Compound  Space group  Case  Functional  Remark  Result  experiment
Li6BiSb  No. 123  1 + 1 superlattice  r2SCAN  doubtful  cell volume per atom 17.9 Å^3/atom  -
Ag2CuIn  No. 119  on the lattice of Ag2CuAl  PBEsol  doubtful  mean Fermi velocity ⟨vF⟩ 11.07 10⁵ m/s  -
B2 SiRu  -  -  PET-OMat-S (machine-learned potential)  -  cell volume per atom 12.7 Å^3/atom  -
cubic CdSe  No. 216  +2.4% biaxial strain in the (111) plane, other dimensions held  rSCAN  -  directional harmonic mean hole mass ⟨1/mh*⟩⁻¹ 0.235 m_0  unstrained CdSe (P63mc): hole mass 0.6 m_e
MgPt  No. 187  -  PBEsol  -  ΘD (elastic) 257.2 K  -
BN  No. 187  +3% biaxial strain in the (0001) plane, other dimensions held  PBE0@PBE  -  calculated lowest direct bandgap 6.275 eV  BN (hexagonal (layered), P63/mmc): smallest direct gap 6.42 eV (film, 300 K, photocurrent excitation spectroscopy)
sulvanite Cu3NbTe4  -  -  PBEsol  -  G_VRH 23.91 GPa; Young's modulus (Voigt–Reuss–Hill average) 58.88 GPa; elastic stiffness constant C11 70.67 GPa; elastic stiffness constant C12 19.48 GPa; elastic stiffness constant C44 22.84 GPa  -
HfMoCO  No. 156  on the lattice of HfMoCN  PBEsol  -  calculated band gap 0.00 eV  -